NbVGa6 [C2/m] by DFT-LDA => average DOS within approximately ±0.4 eV of the Fermi level 0.303 states/eV per atom
Fe3 Ti1 V2 [No. 164] by DFT (PBEsol) => ⟨ρλ⟩ (orientational average) 8.284 10⁻¹⁶ Ω m², in-plane ρ_0 × λ (⊥ c) 8.597 10⁻¹⁶ Ω m², ρ_0λ along c 7.723 10⁻¹⁶ Ω m², TiFe–VFe mixing energy (Pm-3m endmembers as reference) 12.69 meV per atom
NbMoN2 [P63/mmc], (11-20) surface, 4.4 Å film by DFT (PBE) => mean NN distance 2.085 Å, slab thickness d between the centres of the outermost atoms 2.768 Å, minimum interatomic distance 2.042 Å
Ge1 Ti1 Y1 (100) surface [No. 129], thickness t = 8.0 Å by MACE-MPA-0 (machine-learned potential) => surface formation energy 1.43 J/m2
WO3 [P-421m], neutral W vacancy, 32-atom cell, W-rich by DFT (PBE) => E_form 12.39 eV
magnesium metagermanate (100) surface [No. 12], thickness t = 18.5 Å by RPBE => IP 7.64 eV
aluminium tantalate (110) surface [No. 12], thickness t = 7.2 Å by DFT-LDA (remark: doubtful: it includes the strain energy of another functional's geometry) => surface formation energy 1.14 J/m2
Mg3 S1 Se3 Zn1 [No. 8] by r2SCAN meta-GGA => average distance between Se and its 4 nearest neighbours 2.533 Å, average distance between S and its 4 nearest neighbours 2.453 Å
ScGaN2 [P3m1], (11-20) surface, 8.4 Å film by DFT (PBEsol) => E_vac − E_CBM 2.54 eV
Sr3CaCd4Br16, sheet by HSE06 hybrid DFT (remark: doubtful: it includes the strain energy of another functional's geometry) => alloy formation energy referenced to the corresponding CaCdBr4 and SrCdBr4 sheets 0.802 meV per atom
hexagonal titanium diboride (11-20) surface, thickness t = 6.0 Å by DFT (PBE) (remark: doubtful: it includes the strain energy of another functional's geometry) => surface formation energy 4.03 J/m2
Se1 Te1 W1 [No. 58], isolated sheet, layer count 2 by rev-vdW-DF2 => mean NN distance 2.607 Å, vertical distance between the top and bottom atoms 10.69 Å, avg. interlayer spacing 6.898 Å
Mo1 S3 Se1 Sn1 [No. 6] by MACE-MPA-0 (machine-learned potential) (remark: doubtful: it includes the strain energy of another functional's geometry) => SnMoSe4–SnMoS4 mixing energy (P21/m endmembers as reference) 2.628 meV per atom
MgCu2-type ZrV2, scandium incorporated on the zirconium sublattice, 1 in every 8 substituted by r2SCAN meta-GGA => unit cell dimension a 7.364 Å, average distance from the dopant site to its 16 nearest neighbors 3.159 Å, ΔV/V (per-atom volumes) 1.062 %
TiSi2-type titanium digermanide (100) surface, thickness t = 3.7 Å by rev-vdW-DF2 => vacuum work function 4.23 eV
PdAg3 [Pnnm] by EAM (force field) => atomic volume 16.4 Å3/atom
nickel [No. 225], zinc substitutional, 3.7% Zn-doped by DFT-LDA => average DOS within approximately ±0.4 eV of the Fermi level 1.511 states/eV per atom, degree of spin polarisation around E_F -55.22 %, net spin magnetization integrated over the cell 14.59 μ_B, largest single-site spin moment (m_max) 0.600 μ_B
rock-salt ZnO [Fm-3m] by DFT (PBE) => atomic volume 10.2 Å3/atom; vs measured: ZnO (P63mc): volume = 11.80 Å³/atom (diffraction)
HfTaNbC3 [I4mm], W substituting for Nb, 1 in 5 by RPBE (remark: doubtful: it includes the strain energy of another functional's geometry) => ΔE_sub 1.62 eV
rhombohedral barium titanium oxide, iron incorporated on the titanium sublattice, 1 in every 7 substituted by DFT (PBEsol) => unit cell dimension a 5.592 Å, c lattice constant 6.856 Å, average distance from the dopant site to its 6 nearest neighbors 1.932 Å, ΔV/V (per-atom volumes) -2.465 %
Ga1 In1 N3 Sc1 [No. 44], neutral nitrogen self-interstitial, -2.4% biaxial strain in the (001) plane ({001} in the parent tetragonal cell), 30-atom supercell by TPSS => computed energy separation between the highest filled and lowest empty states 0.493 eV
Te4 Ti1 W1 [No. 187], arsenic incorporated on the tellurium sublattice (next to 3 W), 1 in every 16 substituted by MACE-MPA-0 (machine-learned potential) (remark: doubtful: it includes the strain energy of another functional's geometry) => ΔE_sub 0.43 eV
orthorhombic magnesium silicon nitride (100) surface, thickness t = 13.2 Å by DFT (PBEsol) => E_vac − E_CBM 2.58 eV
trisilver tetroxide [No. 14] by DFT-LDA (remark: doubtful) => average DOS within approximately ±0.4 eV of the Fermi level 0.416 states/eV per atom
Cd2 Ni3 Sn2 [No. 12] by MACE-MPA-0 (machine-learned potential) (remark: without LO-TO splitting) => maximum zone-center phonon frequency (no LO-TO splitting) 220 1/cm
antimony selenide bromide [No. 62] by DFT (PBEsol) => unit cell dimension a 8.141 Å, cell length b 3.979 Å, c lattice constant 10.49 Å; vs measured: SbSeBr (Pnma): a = 8.321, b = 4.017, c = 10.23 Å (film, X-ray diffraction, on the paper's own axes)
C5 Ge1 Si6 [No. 8], gallium incorporated on the silicon sublattice (site 2 of 6), 8.33% Ga-doped by DFT (PBE) => unit cell dimension a 10.92 Å, cell length b 3.150 Å, c lattice constant 9.664 Å, avg. dopant–NN distance 1.991 Å, ΔV/V (per-atom volumes) 0.576 %
Al1 In1 O3 (10-10) surface [No. 194], thickness t = 5.6 Å by PBE0@PBE => computed band gap 3.90 eV
Pd1 Se1 Te1 (11-20) surface [No. 156], thickness t = 5.9 Å by r2SCAN+rVV10 (remark: doubtful: it includes the strain energy of another functional's geometry) => surface formation energy 0.81 J/m2
Ca4SiGe [P4/mmm], Bi substituting for Ge, 1 in 4 by DFT (PBEsol) => unit cell dimension a 5.055 Å, c lattice constant 7.155 Å, average distance from the dopant site to its 8 nearest neighbors 3.249 Å, ΔV/V (per-atom volumes) 1.614 %
alpha-quartz germanium oxide [No. 154], nitrogen incorporated on the oxygen sublattice, 16.7% N-doped by DFT (PBEsol) (remark: doubtful) => largest single-site spin moment (m_max) 0.310 μ_B
potassium tetrafluorogallate (100) surface [No. 119], thickness t = 11.2 Å by LAK => IP 9.09 eV